Simulation summary

Calculations on ilmenite LiNbO3 with DFT (r2SCAN) yield a calculated band gap Eg of 4.42 eV. As measured, LiNbO3 (R3c) has an optical gap of 3.78 eV (single crystal, indirect, non-reduced crystal, optical absorption). Calculations on SnSi3 (space group #31) (with the lattice vectors of GeSi3) with hybrid DFT (HSE06) yield a calculated band gap Eg of 0.35 eV. Calculations on Nb4S5Se3 (space group #8) (with the lattice vectors of Mo4S5Se3) with HSE06+D3(BJ) yield a calculated band gap Eg of 0.00 eV. With DFT (LDA), we obtain for Ca3Al2As4 (space group #15) a calculated band gap Eg of 1.02 eV. Calculations on Sc5GaN6 (space group #8) with DD-r²SCANH yield a calculated band gap Eg of 4.19 eV. Calculations on B3 ZnO (under uniaxial strain of -2.4% in the [001] direction) with QSGW yield a calculated band gap Eg of 3.79 eV. Experiment gives unstrained ZnO (zinc blende, F-43m) a band gap of 3.27 eV. Calculations on BaSrCdSb2 (space group #36) with GLLB-SC yield a calculated band gap Eg of 1.24 eV. With ωB97X, we obtain for Rb2AuI (space group Fm-3m) (on the lattice of Cs2AuI) a calculated band gap Eg of 7.08 eV. With DD-r²SCANH, we obtain for CsBiS2 (space group #160) (with the lattice vectors of TlBiS2) a calculated band gap Eg of 1.94 eV. Experiment gives unstrained CsBiS2 (β, CsSbS2 type, P21/c) a band gap of 1.43 eV. Calculations on Cd3HgSb4AsP3 (space group #8) with SOGGA yield a calculated band gap Eg of 0.00 eV. Calculations on Al2ZrO5 (space group #63) (biaxial ε∥ = -0.5%, (001) plane) with GW (G0W0@r²SCAN) yield a calculated band gap Eg of 7.18 eV. With HISS, we obtain for Pd4Ag3 (space group #139) (with the lattice vectors of Au4Ag3) a calculated band gap Eg of 0.00 eV. Calculations on Nb2Al (space group #139) with HSEsol+SOC yield a calculated band gap Eg of 0.00 eV. Experiment gives Nb2Al (P42/mnm) a band gap of 0 eV (a metal, no gap). Calculations on CrAs2 (space group C2/m) (+3% uniaxial strain along [001]) with OFR2 yield a calculated band gap Eg of 0.00 eV. With DFT (r2SCAN), we obtain for NaSrInF6 (space group #149) (pressurized to 5 GPa) a calculated band gap Eg of 6.60 eV. With r²SCAN+D3(BJ), we obtain for ScOI (space group #12) a calculated band gap Eg of 2.32 eV. Calculations on Mg3Ir2PdIn3 (space group P-62m) with MS-PBEl yield a calculated band gap Eg of 0.00 eV. Calculations on AgAlO2 (space group #33) (under uniaxial strain of +4.5% in the [001] direction) with GW (G0W0@PBEsol) yield a calculated band gap Eg of 2.22 eV. Measurements on unstrained AgAlO2 (Pna21) find a band gap of 2.95 eV (powder). Calculations on TiSi3O8 (space group #81) with DFT (r2SCAN) yield a calculated band gap Eg of 4.93 eV. Calculations on Hg3BiClI2 (space group Pm) (on the lattice of Cd3BiClI2) with DFT-PBEsol yield a calculated band gap Eg of 0.00 eV. Calculations on MgCd2Zn5S8 (space group #156) with hybrid DFT (HSE06) yield a calculated band gap Eg of 2.81 eV. With GW (G0W0@HSE06), we obtain for YAuTe2 (space group #166) a calculated band gap Eg of 2.05 eV. Calculations on La2LuNi2 (space group #65) with DFT-PBEsol yield a calculated band gap Eg of 0.00 eV. With GW (G0W0@r²SCAN), we obtain for Al4NP2As (space group #115) (with the lattice vectors of Ga4NP2As) a calculated band gap Eg of 1.83 eV. Calculations on monoclinic As2Te3 with r²SCAN+D3(BJ) yield a calculated band gap Eg of 0.53 eV. Experiment gives As2Te3 (C2/m) a band gap of 1.0 eV (monoclinic, 0 K). With DFT (LDA), we obtain for Ca2MnO3 (space group #164) a calculated band gap Eg of 0.65 eV. With hybrid DFT (HSE06), we obtain for Mg2ZrRh4Ge (space group #123) a calculated band gap Eg of 0.00 eV. Calculations on Ca2Co2CSi (space group #12) with HISS yield a calculated band gap Eg of 0.00 eV. Calculations on LuPtP (space group P-6m2) (on the lattice of YPtP) with DFT (r2SCAN) yield a calculated band gap Eg of 0.00 eV. With hybrid DFT (HSE06), we obtain for Cu2CdCl4 (space group #111) (with the lattice vectors of Cu2ZnCl4) a calculated band gap Eg of 2.61 eV. With hybrid DFT (HSE06), we obtain for NiPd3In8 (space group Pm-3m) a calculated band gap Eg of 0.00 eV. With LAK, we obtain for PbAs2Te4 (space group #166) a calculated band gap Eg of 0.72 eV.